Compound  Symmetry  Case  Theory  Remark  Volume [Å³/atom]  experimental value
K2Li2HfSe4  C2/m  -  SCAN  -  24  -
CS2  Cmce  at 0.5 GPa  LDA  doubtful: it relaxed to a cell whose proportions differ from the given one's by over 8%  21  -
Sc2PdSb3  P-4m2, tetragonal  -0.75% biaxial strain in the (001) plane  SCAN+rVV10  -  22  -
Cu3AsS4  I-42m, tetragonal  -2.4% biaxial strain in the (100) plane  PBEsol  -  17  unstrained Cu3AsS4 (Pmn21): volume 18.27 Å³/atom (diffraction)
Co7Pd2  P-31m, trigonal  -  r2SCAN  -  12  -
famatinite Cu3SbS4  I-42m, tetragonal  -0.5% uniaxial strain along [001]  PET-OMAD-S (machine-learned potential)  -  19  unstrained Cu3SbS4 (I-42m): volume 19.49 Å³/atom (diffraction)
C7H5NO5  P-1, triclinic  -0.75% biaxial strain in the (001) plane  r²SCAN+D3(BJ)-ATM  -  10  unstrained C7H5NO5 (P-1): volume 9.91 Å³/atom (120 K, diffraction)
IrPb2  Fm-3m, cubic  -  PET-MAD-S 1.6 (machine-learned potential)  -  24  -
AcFeO6Br  P312, trigonal  -  PBEsol  doubtful  13  -
Co7Pt  Fm-3m, cubic  +1% biaxial strain in the (001) plane  PBEsol  -  11  -
rock-salt TaC  Fm-3m  +1.6% uniaxial strain along [110]  r2SCAN  -  11  unstrained TaC (Fm-3m): volume 11.04 Å³/atom (diffraction)
Te3As4  R-3m, rhombohedral  -1.5% uniaxial strain along [0001]  r²SCAN+D3(BJ)  -  26  -